Simulation summary

According to r²SCAN, hexagonal URh₃B₂ (space group P6/mmm, No. 191) has a largest atom-resolved magnetic moment of 2.12 μ_B, a μ_0M of 0.00 T, an abs(P(E_F)) of 0.0 % and an energy by which FM order is favored over the best competing order of -7 meV per magnetic atom.

According to r²SCAN, tetragonal SrLaTi₂O₆ (space group I-42m, No. 121) (remark: the magnetic order is undecided) has a largest atom-resolved magnetic moment of 0.11 μ_B, a μ_0M of 0.03 T, an abs(P(E_F)) of 7 % and an energy by which FM order is favored over the best competing order of 2 meV per magnetic atom.

At the GGA-PBE level, cubic perovskite RbUO₃ shows a largest atom-resolved magnetic moment of 0.90 μ_B, a μ_0M of 0.00 T and an energy by which FM order is favored over the best competing order of -7 meV per magnetic atom. As measured, it has an ordered moment of 0.2 μB (for U, roughly, at a low temperature, by neutron diffraction, on a powder).

According to GGA-PBE, tetragonal CeIr₂ZnSi (space group P4/nmm, No. 129) has a largest atom-resolved magnetic moment of 0.49 μ_B, a μ_0M of 0.08 T, an abs(P(E_F)) of 46 % and an energy by which FM order is favored over the best competing order of 1.3 meV per magnetic atom.

At the r²SCAN+U level, orthorhombic LiCoMnO₄ (space group Imma, No. 74) shows a largest atom-resolved magnetic moment of 2.66 μ_B, a μ_0M of 0.00 T and an energy by which FM order is favored over the best competing order of -1 meV per magnetic atom.

At the r²SCAN level, orthorhombic UFeSi₂ (space group Immm, No. 71) (remark: the magnetic order is undecided) shows a largest atom-resolved magnetic moment of 2.18 μ_B, a μ_0M of 0.19 T and an abs(P(E_F)) of 40 %.

At the r²SCAN+rVV10 level, monoclinic rubidium copper trichloride (RbCuCl₃) (space group P2₁/c, No. 14) shows a largest atom-resolved magnetic moment of 0.58 μ_B, a μ_0M of 0.00 T and an energy by which FM order is favored over the best competing order of -2 meV per magnetic atom.

At the r²SCAN+U level, CuVF7 (space group Cmcm) shows a largest atom-resolved magnetic moment of 0.75 μ_B, a μ_0M of 0.00 T and an energy by which FM order is favored over the best competing order of -80 meV per magnetic atom.